We ran rVV10 on P replacing Te (site 1 of 4) in PtSTe (#6) (on 1 of 8 sublattice sites) and found that its substitutional energy is 0.1 eV.

We ran r²SCAN+D3(BJ) on Re substituting for Sn in SnS2 (I41/amd) (1 in 8) and found that its net magnetic moment of the simulation cell (spin only) is 3 μB and its maximum local spin moment is 1.829 μB.

When InTaO4 (#12) is calculated with SevenNet-l3i5 (machine-learned potential), the volume per atom is 15 Å^3/atom. When InTaO4 (P2/c) is measured, the volume is 11.98 Å³/atom (diffraction).

When Si replacing Ge (site 1 of 2) in Sc3UCo6Ge2 (#156) (doped with 16.7% silicon) is calculated with r2SCAN, the a is 5.041 angstrom, the c is 7.547 angstrom, the mean distance between the dopant and its 6 nearest neighbours is 2.376 angstrom and the relative change in mean atomic volume is -0.509 %.